DFT results

We ran HSE06+D3(BJ) on selenium on the nitrogen site (next to 1 C) in C2 Cu1 N3 [#63] (substitution level 1/24) and found that its theoretical widest band gap in the vicinity of the Fermi level is 1.825 eV, its theoretical HOMO-LUMO energy gap ΔEHL is 1.825 eV, its total spin magnetic moment of the cell is 1 Bohr magnetons and its maximum local spin moment is 0.247 Bohr magnetons. When a neutral barium vacancy in Ba2 P1 Pd6 Si1 [#166] (cell size N_atoms = 30) is calculated with r²SCAN, the density of states N(E) averaged over approximately EF ± 0.4 eV is 0.312 states/eV per atom. We ran GGA-PBEsol on a (001)-oriented surface of Br1 O4 Tl1 [#62] (3.8 Å thick) and found that its CBM depth below vacuum is 4.21 eV. When a neutral tellurium vacancy in H1 K1 Rb2 Te1 [#123] (40 atoms per supercell, pure elements as reference) is calculated with vdW-DF-cx (remark: doubtful: it includes the strain energy of another functional's geometry), the formation energy is 5.61 eV. We ran vdW-DF-C09 on vanadium on the tantalum site in S4 Ta1 W1 [#59] (substitution level 1/4) and found that its density of states N(E) averaged over approximately EF ± 0.4 eV is 0.485 states/eV per atom. When tungsten on the vanadium site (site 1 of 2) in Mo4 Ta1 V3 [#47] (substitution level 1/12) is calculated with GGA-PBEsol, the density of states N(E) averaged over approximately EF ± 0.4 eV is 0.752 states/eV per atom. We ran EV93 on a (100) film of Sc2AlN3 (about 11 Å thick ({211} on the underlying cubic axes), with In for the outermost Sc) and found that its work function φ is 4.46 eV. We ran r²SCAN on cadmium on the scandium site (site 2 of 3) in Al1 N6 Sc3 Y2 [#5] (substitution level 1/9) and found that its substitution energy is 5.80 eV. We ran B3PW91 on tin on the arsenic site in Ag1 As2 Rb5 [#166] (substitution level 1/8) (remark: doubtful) and found that its theoretical widest band gap in the vicinity of the Fermi level is 0.931 eV and its theoretical HOMO-LUMO energy gap ΔEHL is 0.931 eV. When a neutral gold vacancy (next to 2 Au and 10 Cu) in Au5 Cu7 [#12] (supercell of 36 atoms, under gold-rich conditions) is calculated with r²SCAN, the formation energy is 1.33 eV. We ran HSE06 on Ga1 Ir2 Si1 Y1 [#129] and found that its density of states N(E) averaged over approximately EF ± 0.2 eV is 0.451 states/eV per atom. When cobalt on the zirconium site in Te5 Zr1 [#63] (substitution level 1/6) is calculated with MACE-MPA-0 (machine-learned potential) (remark: doubtful: it includes the strain energy of another functional's geometry), the substitution energy is 4.18 eV. When niobium on the titanium site (next to 2 As and 10 Ti) in As1 Ti3 [#82] (substitution level 1/24) is calculated with r²SCAN, the unit cell dimension a is 10.16 Å, the cell parameter along the c axis is 5.077 Å, the doped-site bond distance d_avg, averaged over the 12 nearest neighbours is 2.947 Å and the atomic volume change ΔΩ/Ω0 is 0.175 %. We ran r²SCAN+SOC on Mo1 Pd4 W1 [#123] and found that its volume is 15.0 Å3/atom. When rhenium on the tungsten site in Al5 W1 [#182] (x_Re = 25%) is calculated with v2-sregTM, the density of states N(E) averaged over approximately EF ± 0.4 eV is 0.205 states/eV per atom. In experiments on SrHfO3 (Pnma), the band gap is 6.1 eV (film, spectroscopic ellipsometry). We ran r²SCAN+rVV10 on magnesium on the hafnium site in orthorhombic SrHfO3 [#62] (substitution level 1/8) and found that its theoretical widest band gap in the vicinity of the Fermi level is 4.726 eV and its theoretical HOMO-LUMO energy gap ΔEHL is 0.000 eV. When the (11-20) surface of NiAs-type MgTe [P63/mmc] (8.4 Å film) is calculated with HSE06, the CBM depth below vacuum is 3.73 eV. When a neutral gold-on-copper antisite in Au1 Cu4 Zr1 [#216] (24 atoms per supercell, pure elements as reference) is calculated with LDA (remark: doubtful: it includes the strain energy of another functional's geometry), the formation energy is -0.20 eV. When Ga12 Mn1 [#204] is calculated with MACE-MPA-0 (machine-learned potential), the compression modulus is 51 GPa. We ran PET-MAD-S 1.6 (machine-learned potential) on a neutral aluminum vacancy in Al1 In2 Sc3 [#123] (24 atoms per supercell, pure elements as reference) and found that its formation energy is 2.00 eV. We ran rev-vdW-DF2 on As2 Hf6 Pd1 [#157] and found that its density of states N(E) averaged over approximately EF ± 0.4 eV is 0.620 states/eV per atom. When Zr3Ni4As2Sb2 [I-42m] is calculated with SevenNet-0 (machine-learned potential), the ΔEf is -0.64 eV per atom. We ran HISS on a (100)-oriented surface of Al3 As5 B2 [#44] (3.7 Å thick) and found that its CBM depth below vacuum is 3.73 eV. We ran GGA-PBEsol on chromium on the iron site (next to 3 Co, 10 Fe and 1 Ge) in Co1 Fe6 Ge1 [#166] (substitution level 1/24) (remark: doubtful) and found that its substitution energy is 0.53 eV.